Computed values

Task: estimate the PBEsol result for Zn6S5Se [P-4m2] (ε_[110] = +3%, uniaxial).
Answer: lattice constant a 3.859 Å, lattice constant c 16.01 Å, density 4.401 g/cm³, mean distance to the nearest neighbour 2.339 Å, shortest distance from S to its first shell of neighbours 2.332 Å and longest distance from S to its first shell of neighbours 2.333 Å

Task: estimate the PET-MAD-S 1.6+D3(BJ) (machine-learned potential) result for Ga4Te2SeS [P3m1] (+1.2% (0001) biaxial strain).
Answer: volume 26.9 Å³/atom

Task: estimate the PBE result for Sn2GeSi [C2/m] (+4.5% equibiaxial strain in (100), other strain components zero).
Answer: mean distance to the nearest neighbour 2.618 Å, shortest distance from Sn to its first shell of neighbours 2.735 Å and longest distance from Sn to its first shell of neighbours 2.967 Å

Task: estimate the PET-OMat-S (machine-learned potential) result for Ni3Al [Fm-3m] (on the lattice of Ni3Sn) (remark: without LO-TO splitting).
Answer: highest zone-center phonon 244 cm-1

Q: What does LAK give for Sc3Al2InN6 [P-1] (P-1 atomic arrangement with 43% mixed pairs) (remark: doubtful: it includes the strain energy of another functional's geometry)?
A: The energy relative to the Cm order is -4.904 meV/atom.

Task: estimate the revPBE result for FeCoPt2 [Pmmm].
Answer: density of states within about 0.2 eV of the Fermi level 0.955 states/eV per atom, mean Fermi velocity 3.232 10⁵ m/s, spin polarisation near the Fermi level -58.90 % and largest spin moment on one atom 2.974 μB

Task: estimate the MACE-MPA-0 (machine-learned potential) result for CrFeB8 [P2/m].
Answer: volume 7.3 Å³/atom

Q: What does revPBE give for InGaAlP3 [Imm2] (+3% equibiaxial strain in (001), other strain components zero)?
A: The hole mass (harmonic mean over directions) is 0.198 m_e, the energy relative to the unstrained cell is 18.71 meV/atom and the mean in-plane stress, positive in tension is 4.157 GPa.

Task: estimate the PET-OMat-S (machine-learned potential) result for Ni2HgSe3 [P-3m1].
Answer: shear modulus (Hill average) 17.46 GPa, Young's modulus (Hill average) 46.13 GPa, elastic constant C11 90.21 GPa, elastic constant C12 34.05 GPa, elastic constant C13 25.96 GPa and elastic constant C33 51.84 GPa

Task: estimate the PET-MAD-S 1.6 (machine-learned potential) result for Hf3TiSi8 [C222] (+3% biaxial strain in the (001) plane).
Answer: energy relative to the unstrained cell 23.96 meV/atom and mean in-plane stress, positive in tension 7.732 GPa

Task: estimate the PBEsol result for WNbSiGe [Pmm2].
Answer: density of states within about 0.2 eV of the Fermi level 0.531 states/eV per atom

Task: estimate the PBEsol result for CrBiMoSb3 [Pm] (-1.2% uniaxial strain along [100]).
Answer: lattice constant a 6.105 Å, lattice constant b 3.228 Å, lattice constant c 7.008 Å, density 8.687 g/cm³, mean distance to the nearest neighbour 2.705 Å and shortest distance from Mo to its first shell of neighbours 2.702 Å

Q: What does PBEsol give for stannite Cu2ZnGeS4 [I-42m] (P = 4 GPa)?
A: The volume is 17.4 Å³/atom.

Task: estimate the vdW-DF-C09 result for MgZn2S2Se [P3m1] (remark: without LO-TO splitting).
Answer: highest zone-center phonon 366 cm-1

Q: What does PBE give for Si3C2Ge [P3m1]?
A: The lattice constant a is 3.212 Å, the lattice constant c is 8.865 Å, the density is 3.792 g/cm³ and the mean distance to the nearest neighbour is 1.991 Å.

Q: What does HSE06 give for zinc-blende AlP [F-43m]?
A: The calculated smallest direct gap is 4.022 eV.
In experiments on it, the smallest direct gap is 3.62 eV (zincblende, 298 K).

Task: estimate the LDA result for CuI [R3m].
Answer: calculated smallest direct gap 1.634 eV
Experimentally, CuI (F-43m) has a band gap of 2.95 eV.

Task: estimate the AM05 result for hexagonal ZnTe [P6_3mc] (initial structure: wurtzite).
Answer: energy relative to the P63mc (form 1) structure 1.69 meV/atom

Task: estimate the PBEsol result for GaAl2Sb3 [I-4m2] (uniaxial [001] strain of +1%, laterally clamped) (remark: without LO-TO splitting).
Answer: highest zone-center phonon 331 cm-1

Task: estimate the PET-OMat-S+D3(BJ) (machine-learned potential) result for Zn2SSe [P-4m2].
Answer: volume 21.0 Å³/atom

Task: estimate the PBEsol+D3(BJ) result for SiS2 [P2_1/c].
Answer: calculated band gap 2.79 eV

Task: estimate the PBE result for Fe4Co3Pt [Cmmm].
Answer: density of states within about 0.2 eV of the Fermi level 0.968 states/eV per atom, spin polarisation near the Fermi level -68.96 % and largest spin moment on one atom 2.826 μB

Q: What does PBEsol give for a two-dimensional crystal of SnPt4Se10 (biaxial in-plane strain ε = +1%)?
A: The calculated band gap is 1.02 eV.

Task: estimate the optB88-vdW result for FeNi3 [Pm-3m] (constrained to the FePd3 lattice).
Answer: magnetic moment 1.27 μB/atom
As measured, unstrained FeNi3 (alloy, Fm-3m) has a saturation moment per atom of 1.226 μB (2 K, SQUID).